DFT results

sodium bismuth fluoride (NaBiF4) [No. 141] | DFT (r2SCAN) | volume 14.2 Å³/atom
InMnGaF6 [P312], +1.5% biaxial strain in the (0001) plane | hybrid DFT (HSE06) | volume 17.3 Å³/atom
ZnO2 [Pa-3], +3% biaxial strain in the (001) plane | PET-OMat-S (machine-learned potential) | volume 10.5 Å³/atom
NiAu<sub>3</sub> [I4/mmm, tetragonal] | OFR2 | volume 15.5 Å³/atom
SrCu2Si2 [Fmmm] | DFT (LDA) | volume 16.3 Å³/atom; vs measured: SrCu2Si2 (I4/mmm): volume 17.64 Å³/atom (diffraction)
Au2CdSnSeTe3 [Cm] | DFT-PBEsol | volume 31.0 Å³/atom
ZrRu<sub>2</sub>In [Cmmm, orthorhombic] | MACE-MPA-0 (machine-learned potential) | volume 17.2 Å³/atom
SiGe [Cm, monoclinic] | GFN1-xTB (tight binding) | volume 23.1 Å³/atom
ScCl2Br [C2/m] | PET-OMAD-S+D3(BJ) (machine-learned potential) | volume 25.4 Å³/atom
Al<sub>3</sub>B<sub>4</sub>N<sub>7</sub> [R3m, rhombohedral] | DFT (r2SCAN) | volume 7.9 Å³/atom
Li<sub>2</sub>O [Fm-3m, cubic], +3% [111] uniaxial strain | DFT-PBEsol | volume 8.2 Å³/atom; vs measured: unstrained Li2O (Fm-3m): volume 8.26 Å³/atom (diffraction)
Ti2ZnGa [I4/mmm] | LAK | volume 16.0 Å³/atom